First-principles data

Calculations on a Cl-on-S substitution (next to 3 Cu and 1 Ge) in copper germanium sulfide [Imm2] (1 in 15) with HSE06 hybrid DFT yield a density of states within about 0.4 eV of the Fermi energy of 0.086 states/eV per atom.
With HSE12+SOC, we obtain for a Ge-on-Si substitution in A15 SiW3 [Pm-3n] (25% Ge) a density of states within about 0.4 eV of the Fermi energy of 0.340 states/eV per atom.
Calculations on a neutral Al-on-Mg antisite defect (site 2 of 7) in AlMg14Sn [Amm2] (32-atom cell) with WC (remark: doubtful) yield a density of states within about 0.4 eV of the Fermi energy of 0.392 states/eV per atom.
Calculations on an Au-on-Ru substitution in InNb6Ru [Pm-3] (1 in 4) with HSE06 hybrid DFT yield a density of states within about 0.4 eV of the Fermi energy of 0.689 states/eV per atom.
With DFT-LDA, we obtain for a neutral In-on-Sb antisite defect in InN2SbTi4 [P-6m2] (32-atom cell) a density of states within about 0.4 eV of the Fermi energy of 0.614 states/eV per atom.
Calculations on a neutral Ag-site vacancy (site 1 of 2) in Ag2FeO4Zn [P2/m] (32-atom cell) with r2SCAN meta-GGA yield a density of states within about 0.4 eV of the Fermi energy of 0.214 states/eV per atom, a degree of spin polarisation around E_F of 47.98 %, a total spin magnetic moment of the cell of 15 μB and a highest spin moment of any atom of 3.163 μB.
With DFT (PBEsol), we obtain for Tl2VCl6 [Fm-3m] a density of states within about 0.4 eV of the Fermi energy of 0.423 states/eV per atom, a degree of spin polarisation around E_F of 99.10 % and a highest spin moment of any atom of 1.012 μB.
Calculations on Ba2AgAuSb2 [P-6m2] with DFT (PBEsol) yield a density of states within about 0.4 eV of the Fermi energy of 0.168 states/eV per atom.
With HISS, we obtain for MgSnZr6 [P-6m2] a density of states within about 0.4 eV of the Fermi energy of 0.544 states/eV per atom.
Calculations on Pd substituting for Ni (next to 8 Au and 4 Ni) in Ni3Au5 [Cmmm] (1 in 12) with r2SCAN meta-GGA yield a density of states within about 0.4 eV of the Fermi energy of 0.781 states/eV per atom, a degree of spin polarisation around E_F of -60.21 % and a highest spin moment of any atom of 0.743 μB.
With DFT (PBEsol), we obtain for GaPdY2 [Fm-3m] a density of states within about 0.4 eV of the Fermi energy of 0.675 states/eV per atom.
With r2SCAN+SOC, we obtain for Ta2Ag [P-1] a density of states within about 0.4 eV of the Fermi energy of 0.784 states/eV per atom.
Calculations on neutral N in an interstitial position in Ba7Bi3O2 [I4/mmm] (24-atom cell) with DFT-LDA yield a density of states within about 0.4 eV of the Fermi energy of 0.352 states/eV per atom.
Calculations on a S-on-B substitution in BPt2 [P63/mmc] (1 in 8) with HSE06 hybrid DFT yield a density of states within about 0.4 eV of the Fermi energy of 0.322 states/eV per atom.
With r2SCAN+D3(BJ), we obtain for a Se-on-Cl substitution (site 1 of 3) in BrCl5Ru2 [Amm2] (1 in 20) a density of states within about 0.4 eV of the Fermi energy of 0.670 states/eV per atom.
With DFT (PBEsol), we obtain for PbRh6Sn [Cmmm] (remark: doubtful: it relaxed to a cell whose proportions differ from the given one's by over 8%) a density of states within about 0.4 eV of the Fermi energy of 1.105 states/eV per atom, a G_H of 82.58 GPa, a Hill Young's modulus E_H of 220.4 GPa, a highest Γ-point phonon frequency of the simulation cell of 222.7 cm^-1, a mixing enthalpy with respect to I4/mmm Rh3Sn and I4/mmm Rh3Pb of 1.808 meV/atom and a polycrystalline Poisson's ratio ν (Hill average) of 0.335.
With DFT-LDA, we obtain for a Nb-on-Sn substitution in D019 SnTi3 [P63/mmc] (1 in 6) a density of states within about 0.4 eV of the Fermi energy of 1.292 states/eV per atom.
Calculations on a Sc-on-Ge substitution in A15 niobium-germanium (25% Sc) with DFT (PBEsol) yield a density of states within about 0.4 eV of the Fermi energy of 0.922 states/eV per atom.
With r2SCAN meta-GGA, we obtain for a Sc-on-Hf substitution (site 1 of 2) in C4Hf3Zr [P4/mmm] (1 in 12) a density of states within about 0.4 eV of the Fermi energy of 0.153 states/eV per atom.
Calculations on a neutral Rh vacancy (13-fold site) in Rh3Al [P4/mbm] (32-atom cell) with DFT-LDA yield a density of states within about 0.4 eV of the Fermi energy of 0.926 states/eV per atom.
With DFT (PBEsol), we obtain for a Pd-on-vanadium substitution in MgO4V2 [I41/amd] (1 in 8) a density of states within about 0.4 eV of the Fermi energy of 0.556 states/eV per atom, a degree of spin polarisation around E_F of -5.60 %, a total spin magnetic moment of the cell of 1.074 μB and a highest spin moment of any atom of 1.338 μB.
With r2SCAN meta-GGA, we obtain for Ni substituting for Cu in BaCu2Ga5 [Immm] (1 in 8) a density of states within about 0.4 eV of the Fermi energy of 0.308 states/eV per atom.
Calculations on a B-on-C substitution in CSi11 [P3m1] (1 in 4) with BEEF-vdW yield a density of states within about 0.4 eV of the Fermi energy of 0.085 states/eV per atom.
With r2SCAN+rVV10, we obtain for a Co-on-Ni substitution in Ni2Si3 [P63/mmc] (1 in 12) a density of states within about 0.4 eV of the Fermi energy of 0.277 states/eV per atom.
Calculations on Ta9Co2S6 [P-62m] with HSE06 hybrid DFT yield a density of states within about 0.4 eV of the Fermi energy of 0.370 states/eV per atom.
With SCAN, we obtain for a neutral As vacancy (next to 1 As and 3 Pt) in Pt3AuAs8 [R-3] (24-atom cell) a density of states within about 0.4 eV of the Fermi energy of 0.294 states/eV per atom.
With r2SCAN meta-GGA, we obtain for Fe4PdPt3 [P-1] a density of states within about 0.4 eV of the Fermi energy of 0.611 states/eV per atom, a degree of spin polarisation around E_F of -57.42 % and a highest spin moment of any atom of 3.323 μB.
Calculations on a F-on-N substitution in NaCl-type manganese mononitride (1 in 16) with HISS (remark: not the ground state) yield a density of states within about 0.4 eV of the Fermi energy of 0.157 states/eV per atom, a degree of spin polarisation around E_F of 99.87 %, a total spin magnetic moment of the cell of 66 μB and a highest spin moment of any atom of 4.232 μB.
Calculations on a W-on-Co substitution in AlCo2Fe [Fm-3m] (1 in 16) with r2SCAN meta-GGA yield a density of states within about 0.4 eV of the Fermi energy of 0.385 states/eV per atom, a degree of spin polarisation around E_F of -5.13 %, a total spin magnetic moment of the cell of 37.45 μB and a highest spin moment of any atom of 2.992 μB.
With TASK, we obtain for a neutral B-site vacancy in Ag2BBaSe4 [I-42m] (32-atom cell) a density of states within about 0.4 eV of the Fermi energy of 0.395 states/eV per atom.
With r2SCAN+SOC, we obtain for neutral interstitial Ge in Ca3Ge2In4 [P31m] (27-atom cell) a density of states within about 0.4 eV of the Fermi energy of 0.337 states/eV per atom.
With MS-B86bl, we obtain for D019 Fe3Ge [P63/mmc] a density of states within about 0.4 eV of the Fermi energy of 0.567 states/eV per atom, a degree of spin polarisation around E_F of -13.35 % and a highest spin moment of any atom of 2.238 μB. In experiments on Fe3Ge (P63/mmc), the ordered moment is 2 μB (hexagonal kagome, Mn3Sn type, for Fe).